Task: estimate the B3LYP+SOC result for trigonal K3Nb2O8Sc (P-3m1, no. 164).
Answer: calculated direct band gap 5.947 eV

Task: estimate the HISS result for Al4CO4 (Cmc21) (+1% biaxial strain in the (001) plane).
Answer: calculated direct band gap 5.918 eV

In the lab, In0.2Al0.8N (alloy, P63mc) shows a band gap of 4.44 eV (film, in the basal plane, 300 K, spectroscopic ellipsometry).
Task: estimate the HSE06 hybrid DFT result for orthorhombic ordered In0.2Al0.8N (Imm2, no. 44) (under biaxial strain of -1% in the (001) plane).
Answer: calculated direct band gap 3.444 eV

Q: What does DFT-LDA give for monoclinic Al3As4GaIn2P2 (Cm, no. 8) (pressure: 2 GPa)?
A: The calculated direct band gap is 0.683 eV.

When BiS2Tl (R-3m) is measured, the band gap is 0.4 eV.
Q: What does DD-r²SCANH give for rhombohedral BiS2Tl (R3m, no. 160)?
A: The calculated direct band gap is 1.203 eV.

Q: What does DSH+SOC give for monoclinic Cs2MgSTe2Zn (Cm, no. 8)?
A: The calculated direct band gap is 3.638 eV.

Q: What does optPBE-vdW give for rhombohedral ordered Ge0.375Si0.625 (R3m, no. 160) (+0.8% uniaxial deformation along [0001])?
A: The calculated direct band gap is 0.693 eV.

In the lab, unstrained CdSe (P63mc) shows a band gap of 1.73 eV (bulk).
Task: estimate the HSE06 hybrid DFT result for wurtzite CdSe (P63mc) (-0.8% biaxial strain in the (11-20) plane).
Answer: calculated direct band gap 1.565 eV

Task: estimate the HISS result for Pb2SBr2 (R-3m).
Answer: calculated direct band gap 2.299 eV

Q: What does HISS+SOC give for B3PSb2 (P3m1)?
A: The calculated direct band gap is 1.156 eV.

Task: estimate the GGA-PBEsol result for orthorhombic O7Si2SrTi (Cmcm, no. 63).
Answer: calculated direct band gap 3.869 eV

Task: estimate the GW (G0W0 from r²SCAN) result for tetragonal S2Si (+1.6% (001) biaxial strain, out-of-plane dimension fixed).
Answer: calculated direct band gap 5.025 eV

Q: What does HISS give for rhombohedral HfO3Zn (R3c, no. 161)?
A: The calculated direct band gap is 6.374 eV.

Task: estimate the HSE06 hybrid DFT result for monoclinic As3Ga3InSb (Pm, no. 6).
Answer: calculated direct band gap 0.566 eV

In experiments on O2Zr (tetragonal, P42/nmc), the smallest direct gap is 5.87 eV (film, nanostructure, 5 nm layers in Al2O3 nanolaminate, Al2O3 absorption subtracted, optical transmission and reflection).
Task: estimate the DD-RSH-CAM result for tetragonal O2Zr (P42/nmc, no. 137) (pressure: 20 GPa).
Answer: calculated direct band gap 6.794 eV

Experiment gives SiO2 (P42/mnm) an optical gap of 8.75 eV (single crystal, 290 K, optical absorption threshold).
Q: What does DD-r²SCANH give for β-cristobalite SiO2 (I-42d)?
A: The calculated direct band gap is 10.58 eV.